DFT results

* Si5C2Ge2Sn [No. 160]: r2SCAN DOS near E_F (about ±0.2 eV) 0.207 states/eV per atom
* Fe2SiO4 [I-42m]: PBE (remark: not the ground state) DOS near E_F (about ±0.2 eV) 0.549 states/eV per atom, spin polarization around the Fermi energy -99.78 %, largest atomic spin magnetic moment 3.709 μ_B; vs expt.: Fe2SiO4 (Pnma): ordered moment = 4 μB (for Fe, 4.2 K, Fe II site)
* Li2BiSbTe4 [No. 51]: PET-OMAD-S (machine-learned potential) V/N 28.1 Å3/atom
* InSb (indium antimonide) [No. 123], at p = 1.5 GPa: PBEsol (remark: without LO-TO splitting) highest Γ-point phonon frequency 153 cm⁻¹; vs expt.: InSb (zinc blende, F-43m) at ambient pressure: highest zone-centre phonon = 180 cm⁻¹ (Raman spectroscopy)
* HgBe2SeTe2 [No. 119]: WC effective mass of electrons 0.12 m₀
* Ti3Ir3GeSi2 [No. 189]: WC (remark: doubtful: it includes the strain energy of another functional's geometry) ΔH_f -0.88 eV per atom
* YPS4 [No. 82]: LDA hole effective mass m_h* harmonically averaged over directions 0.506 m₀
* polar orthorhombic ZrO2, (001)-plane biaxial strain: -2%: PBEsol strain energy E_s 13.59 meV/atom, mean in-plane stress σ_∥ (positive = tensile) -9.560 GPa
* In2GaP3 (indium gallium phosphide) [No. 20]: PBE frequency of the lowest Γ-point optical mode (negative values denote imaginary frequencies) 64.84 cm⁻¹
* Al-Nb-Mo compound AlNbMo2 [No. 225]: PBE electronic DOS g(E_F) 0.873 states/eV per atom, mean carrier speed at the Fermi energy 4.187 10⁵ m/s
* In2GaSb2As [Imm2]: PBEsol a 4.398 Å, unit-cell edge length b 13.26 Å, lattice constant c 6.230 Å, theoretical density 5.645 g/cm³, average nearest-neighbor distance 2.610 Å
* ordered CdS0.5Se0.5 [No. 115], +2% uniaxial deformation along [100], cell otherwise fixed: PBE average nearest-neighbor distance 2.622 Å, smallest first-neighbour distance of cadmium 2.598 Å, maximum distance from Cd to its first-shell neighbors 2.690 Å